DFT results

formula; space group; case; method; remark; result; measured
As₂Cd₂Sr; P3̄m1, trigonal; -0.8% axial strain in the [0001] direction; SevenNet-0 (machine-learned potential); -; lowest optical phonon at the zone centre (negative if imaginary) 51.01 cm⁻¹; -
C₂GaMo₄Pb; P6̄m2, hexagonal; -; r2SCAN-L; -; density of states within about 0.2 eV of the Fermi level 0.636 states/eV per atom; -
AuAs3O6; P2/m; -; LDA; doubtful: it includes the strain energy of another functional's geometry; formation energy -0.9 eV per atom; -
MnPtFe4; Cmmm; -; HISS; -; computed band gap 0.0 eV; -
PdPtSi₄V₆; Pm, monoclinic; -3% strain along [010], no Poisson relaxation; r2SCAN; -; "density of states within about 0.4 eV of the Fermi level 0.667 states/eV per atom; energy relative to the unstrained cell 11.97 meV/atom; uniaxial stress, positive in tension -9.601 GPa"; -
AgAs₂Sc₃Te₂; P4̄m2, tetragonal; in the unit cell of AgIn₃As₂Te₂; HSE06; -; computed smallest direct gap 1.721 eV; -
HfS; I4₁md, tetragonal; -; PBEsol; -; volume 17 Å³ per atom; -
TaW3Cu2; Cmmm; +3% uniaxial strain along [010], other dimensions held; HSE06; -; "density of states within about 0.2 eV of the Fermi level 0.595 states/eV per atom; energy relative to the unstrained cell 15.06 meV/atom; uniaxial stress, positive in tension 10.40 GPa"; -
PN2Br5; P1; -; PBEsol+D3; doubtful: it includes the strain energy of another functional's geometry; formation energy -0.4 eV per atom; -
KNa₂O₄V; I4̄2m, tetragonal; -; PET-MAD-S 1.6 (machine-learned potential); -; volume 15 Å³ per atom; -
Ga₂O₆SnZn; R3, rhombohedral; +3% strain along [112̄0], no Poisson relaxation; PET-MAD-S 1.6 (machine-learned potential); -; "energy relative to the unstrained cell 9.650 meV/atom; uniaxial stress, positive in tension 9.597 GPa"; -
As₂CuK₅; R3̄m, rhombohedral; -; GAM; -; volume 34 Å³ per atom; As2CuK5 (P63/mmc): volume 29.38 Å³/atom (diffraction)
HgTe; P6422; -; PBEsol+D3(BJ); -; formation energy -0.1 eV per atom; HgTe (cubic, F-43m): formation enthalpy -32.2 kJ/mol (298 K)
Hf2PdNiSi4; Pm; -; HSE06; doubtful: it includes the strain energy of another functional's geometry; formation energy -0.5 eV per atom; -
AsO₄Sc₅; Immm, orthorhombic; -; HSE06; -; formation energy -2.4 eV per atom; -
Al₂B₅N₈Y; P3m1, trigonal; -; r2SCAN+D3(BJ); -; volume 11 Å³ per atom; -
Co₂Ni₅Sn; I4/mmm, tetragonal; -; SevenNet-0 (machine-learned potential); without LO-TO splitting; highest zone-center phonon frequency 249 cm⁻¹; -
C6H9N3O2; P21; -; rVV10; -; "lattice constant a 5.134 Å; lattice constant c 9.509 Å; density 1.488 g/cm³; mean distance to the nearest neighbour 1.131 Å; β of the conventional cell 96.08 °"; a = 5.165, b = 7.232, c = 9.496 Å (single crystal, 5 K, single-crystal X-ray diffraction, on the paper's own axes)
RuSe₄Sr₂; I4/mmm, tetragonal; -; OFR2; -; computed band gap 0.0 eV; -
MgNiPdSc; F4̄3m, cubic; -; PBEsol; -; "lattice constant a 6.292 Å; density 6.250 g/cm³; mean distance to the nearest neighbour 2.725 Å"; -
rutile HfO₂; -; -; PBEsol; "doubtful; without LO-TO splitting"; highest zone-center phonon frequency 799 cm⁻¹; HfO2 (P21/c): highest zone-centre phonon 773 cm⁻¹ (Raman scattering)
BiP₃Rh₄S₄; R3, rhombohedral; 50% unlike-species pairs, P1 ordering; HSE06; -; energy relative to the R3 order -0.174 meV/atom; -
Cd₂PbSe₄Zn; P1, triclinic; -; r2SCAN; -; volume 27 Å³ per atom; -
C₅Mo₂WZr₂; R3m, rhombohedral; in the unit cell of WTi₂Mo₂C₅; r2SCAN; -; density of states within about 0.2 eV of the Fermi level 0.461 states/eV per atom; -
SrCaIr3Rh; R-3m; R-3m order with 75% unlike pairs; PBEsol; -; "density of states within about 0.4 eV of the Fermi level 0.992 states/eV per atom; energy relative to the R3m order -1.270 meV/atom"; -
AuCuPd₄; C2/m, monoclinic; -; PBEsol+DMFT; -; "largest lasting moment of a d shell in the paramagnet 0.090 μB; largest instantaneous moment of a d shell 0.666 μB; mass enhancement of the quasiparticles 1.129"; -
Al2Ge2O7; C2/c; -; mBJ; doubtful; hole mass (harmonic mean over directions) 6.872 m_e; -
Al₃CuRu; I4mm, tetragonal; +6.75% [110]/[001] shear strain; PBEsol; -; "reflectance at 589 nm 50.45 %; refractive index at 589 nm 3.176; extinction coefficient at 589 nm 2.864; refractive index at 193 nm 1.415; extinction coefficient at 193 nm 2.521"; -
δ′-NTi₂; I4₁/amd, tetragonal; under biaxial strain of +0.75% in the (110) plane; LDA; -; density of states within about 0.2 eV of the Fermi level 0.425 states/eV per atom; -
Br₂Cl₄Rb₂Te; I4/mmm, tetragonal; -1.6% axial strain in the [110] direction; HSE06; -; volume 33 Å³ per atom; -
CuNi₄Pt₃; I4/mmm, tetragonal; at 5 GPa; PBEsol+DMFT; -; "largest lasting moment of a d shell in the paramagnet 0.308 μB; largest instantaneous moment of a d shell 1.047 μB; mass enhancement of the quasiparticles 1.700"; -
PtSSe₇Sn₃; Cm, monoclinic; -; HSE06; -; computed smallest direct gap 1.214 eV; -